DFT results

r2SCAN+rVV10 predicts that Ga3S (R-3m) has an avg. imaginary dielectric constant from band-to-band transitions (800–2500 nm) of 31.3, a spectrally averaged (700–1350 nm) volume-normalised absorption of a small nanosphere in water of 3.8 μm² per μm³ and a spectrally averaged (400–700 nm) volume-normalised absorption of a small nanosphere in water of 9.9 μm² per μm³.
the Boltzmann equation for a metal (r2SCAN, scaled by Ziman's formula, with PBEsol's spin-orbit correction) predicts that Ta3W2Os (P-3m1) (spin-orbit: if heavy) has a Ziman resistivity ρ_e-ph at T = 77 K (r²SCAN plus SOC correction, if any) of 1.18 μΩ-cm.
r2SCAN predicts that Al5 Mn4 Ru1 (P4/m, No. 83) has a G-modulus of 67 GPa and a Young modulus of 167 GPa.
DD-r2SCANH with spin-orbit coupling predicts that N3 Sr1 W1 (P1, No. 1) has a calculated VBM–CBM gap of 2.1 eV.
r2SCAN gives the Ag1 S2 V1(0001) surface (P63/mmc, No. 194) an E_surf of 0.7 J/m^2.
r2SCAN gives Hf1 Re1 Si1 (P-62m, No. 189) a phonon-limited resistivity at 300 K along the most conductive direction (r2SCAN) of 25.20 μΩ-cm, a maximum-to-minimum directional resistivity ratio from the r²SCAN functional of 3.15, a phonon-limited resistivity at 77 K from the Ziman formula (r2SCAN) of 6.01 μΩ-cm, a r2SCAN relative temperature coefficient of the electron-phonon resistivity, d(ln ρ)/dT, at 300 K of 0.384 % per K, an electron transport lifetime τ_tr at 300 K (Drude model, r2SCAN) of 18.8 fs and an unscreened plasma frequency ω_p from the r²SCAN functional of 2.37 eV.
r2SCAN gives GdMoO5 (P21/c) a ρ_calc of 5.32 g/cm3, an energy above the lowest-energy combination of other phases of 53 meV atom⁻¹ and an atomization energy per atom of 6.01 eV atom⁻¹.
When Ba2MnWO6 (Fm-3m) is measured, the highest zone-centre phonon is 810 cm⁻¹ (powder, Raman). harmonic phonons (r2SCAN+U, with PBEsol+U's Born charges) predicts that double perovskite barium manganese tungstate (Fm-3m, No. 225) has a lowest q = 0 optical phonon wavenumber at the r2SCAN+U level (negative for an unstable mode) of 88 cm^-1, a r2SCAN+U maximum zone-center phonon frequency without the nonanalytic correction of 815 cm^-1, a wavenumber of the softest cell-doubling mode from r²SCAN+U (negative when imaginary) of 74 cm^-1, a lowest phonon frequency ω_min in r2SCAN+U (negative if imaginary, otherwise set to 0) of 0 cm^-1, a maximum phonon frequency ω_max calculated with r²SCAN+U of 815 cm^-1 and a r²SCAN+U mean phonon frequency ⟨ω⟩ of 293 cm^-1.